DFT results

Q: What does GGA-PBEsol give for Ru$_3$Pt (Pmm2, no. 25)?
A: The density of states within about 0.2 eV of the Fermi energy is 1.043 states/eV per atom and the mean Fermi velocity ⟨v$_F$⟩ is 4.006 10⁵ m/s.

Task: estimate the GGA-PBEsol result for RuCuAl$_2$ (Cmme, no. 67).
Answer: volume 13 A^3/atom

Task: estimate the GGA-PBE result for Co2NiSn2S2 (C2/m) (-1% uniaxial strain along [001]).
Answer: volume 16 A^3/atom

Task: estimate the PET-OMat-S (machine-learned potential) result for NbAl5 (P6322) (remark: without LO-TO splitting).
Answer: highest-frequency Γ mode without LO–TO splitting 346 1/cm

When NiSb2 (Pnnm) is measured, the volume is 19.00 Å³/atom (diffraction).
Q: What does GGA-PBE give for marcasite-type nickel diantimonide?
A: The volume is 22 A^3/atom.

Q: What does HSE give for a two-dimensional (2D) nanosheet of GaSbSeTe$_2$?
A: The calculated bandgap energy is 0.6 eV.

Task: estimate the GGA-PBE result for W2N (P-3m1).
Answer: calculated bandgap energy 0.0 eV

In experiments on CdTe (F-43m), the volume is 34.01 Å³/atom (diffraction).
Task: estimate the PET-OMat-S+D3(BJ) (machine-learned potential) result for zinc-blende CdTe (F-43m).
Answer: volume 35 A^3/atom